At the r²SCAN level, Li3TaO4 in I-43m shows a K0 of 107 GPa. At the r²SCAN level, CoGe₂IrTi₂ in #26 shows a K0 of 189 GPa. According to PET-MAD-S 1.6 (machine-learned potential), Cd4SeSPo2 in Aem2 has a K0 of 43 GPa. At the SevenNet-l3i5 (machine-learned potential) level, CNb₂V in #194 shows a K0 of 173 GPa. According to EAM (force field), FeNi₉Zr₂ in #123 has a K0 of 142 GPa. According to GGA-PBEsol, B₄O₇Zn in #63 has a K0 of 230 GPa. At the r²SCAN level, AgMn₂Nb₃ in #123 shows a K0 of 182 GPa. At the GGA-PBEsol level, SrV2O5 in Pmmn shows a K0 of 68 GPa. At the r2SCAN+rVV10 level, NiTaTe₅ in #63 shows a K0 of 37 GPa. Experimentally, CW (P-6m2) has a bulk modulus of 384 GPa (multi-anvil XRD equation of state). At the GGA-PBEsol level, cubic CW shows a K0 of 392 GPa. At the r2SCAN+D3(BJ) level, C42H24N16S2 in P-1 shows a K0 of 14 GPa. At the GGA-PBEsol level, B₂CaSe₄ in #66 (in the unit cell of CaB₂S₄) shows a K0 of 88 GPa. According to GGA-PBEsol, LaN₂OTa in #154 has a K0 of 218 GPa. According to DFT-LDA, Al₂CoFe in #141 has a K0 of 207 GPa. According to MACE-MPA-0 (machine-learned potential), CsIBr in C2/m (C2/m order with 100% unlike pairs) has a K0 of 7 GPa. According to MACE-MPA-0 (machine-learned potential), In3AsS3 in Cm has a K0 of 29 GPa. According to vdW-DF-C09, CuSnSr in #194 (remark: doubtful: it relaxed to a cell whose proportions differ from the given one's by over 8%) has a K0 of 46 GPa. According to HSE06+D3(BJ), LuTaS4 in P2/m has a K0 of 45 GPa. At the r²SCAN level, Ga₂Ni₂Pb in #194 (in the unit cell of Pt₂PbGa₂) shows a K0 of 38 GPa. At the r²SCAN level, F₈Ga₂Hf in #12 shows a K0 of 55 GPa. At the GGA-PBEsol level, W2VO6 in P42/mnm (remark: doubtful) shows a K0 of 278 GPa. At the MACE-MPA-0 (machine-learned potential) level, AgCl₆NaRu in #149 shows a K0 of 14 GPa. According to SevenNet-0 (machine-learned potential), Fe₅Mn₄Si₃ in #44 has a K0 of 183 GPa. At the PET-MAD-S 1.6+D3(BJ) (machine-learned potential) level, CClN in #160 shows a K0 of 11 GPa. At the PET-OMat-S+D3(BJ) (machine-learned potential) level, Al₃BGa₃Sb₇ in #160 shows a K0 of 56 GPa. At the SevenNet-0 (machine-learned potential) level, 9R perovskite BaO₃Si shows a K0 of 124 GPa. According to MACE-MPA-0 (machine-learned potential), Au₂LaLi₂ in #139 has a K0 of 46 GPa. According to HSE, Co₂Si₂Zr in #139 has a K0 of 206 GPa. At the r²SCAN level, CsRb3Gd4Te8 in R-3m shows a K0 of 29 GPa. According to r²SCAN, CaGe₂O₆Pb in #225 has a K0 of 200 GPa. According to PET-OMat-S (machine-learned potential), Al₃As₃Ga₅N₅ in #6 has a K0 of 81 GPa. According to EAM (force field), Ag₂Cu₄Ni in #160 has a K0 of 117 GPa.